K2PdHg2Cl8 [C2/m, No. 12] by HSE06 => calculated minimum vertical band gap 3.480 eV
AuNiS2 [C2/c] by MACE-MPA-0 (machine-learned potential) => mean atomic volume 17.6 Å³ per atom
C6H2Cl2O4 [P21/c, No. 14], +2% biaxial strain in the (001) plane by r2SCAN+D3(BJ) => hole eff. mass (directional harmonic avg.) 3.022 mₑ, energy difference ΔE with respect to the unstrained lattice 0.835 meV/atom, direction-averaged in-plane stress σip (positive for tension) 0.513 GPa
Pt2GeSi [P4/nmm] by LDA => DOS within ~0.2 eV of EF 0.177 states/eV per atom
K3AlF6 [I4/mmm, No. 139] by r2SCAN => calculated minimum vertical band gap 6.468 eV
Mn2N [Pnnm, No. 58] by PBEsol+DMFT => calculated band gap Eg 0.00 eV
FePtSe4 [P21/c, No. 14], on the lattice of FeNiSe4 by PET-OMat-S (machine-learned potential) => G_Hill 72.58 GPa, VRH-averaged elastic modulus E 188.8 GPa, Poisson's ratio (Hill) 0.301, polycrystalline P-wave velocity 5.226 km s⁻¹, polycrystalline shear wave velocity 2.790 km s⁻¹, Debye characteristic temperature from elastic data 362.1 K
Ta6W [C2/m, No. 12], +4.5% biaxial strain in the (010) plane by PBEsol => mean atomic volume 18.1 Å³ per atom
HfZrTaSe6 [Cm, No. 8] by HSE06+D3(BJ) => mean atomic volume 22.3 Å³ per atom
FeRhNi4 [Amm2, No. 38] by LDA => DOS within ~0.2 eV of EF 1.104 states/eV per atom, spin polarization around the Fermi energy -44.16 %, highest spin magnetic moment among all atomic sites 2.722 Bohr magnetons
ZnCdSb8 [P-1, No. 2] by r2SCAN (remark: doubtful) => DOS within ~0.2 eV of EF 0.241 states/eV per atom
Mg2VO3 [C2/m] by HSE06 => calculated band gap Eg 2.88 eV
Pd2Fe2Co3 [R3m, No. 160] by r2SCAN => magnetic moment 1.75 μ_B/atom
C4H9P7 [P21/m, No. 11] by revPBE0 => calculated band gap Eg 2.79 eV
C5H11NO2 [P21/c, No. 14], at 4 GPa by r2SCAN+D3(BJ) => mean atomic volume 6.8 Å³ per atom; vs experimental value: C5H11NO2 (P21/c) at ambient pressure: volume 8.79 Å³/atom (100 K, diffraction)
Pt2CuGa [P4/mmm] by r2SCAN => lattice parameter a 3.966 Å, c-axis lattice parameter 3.549 Å, ρ 15.56 g/cm3, average nearest-neighbor distance ⟨dNN⟩ 2.661 Å